Computed values

Experiment gives LaSbS2Br2 (P21/c) a volume of 28.48 Å³/atom (diffraction).
Task: estimate the r2SCAN+D4 result for LaSbS2Br2 [P21/c].
Answer: cell volume per atom 29 Å^3/atom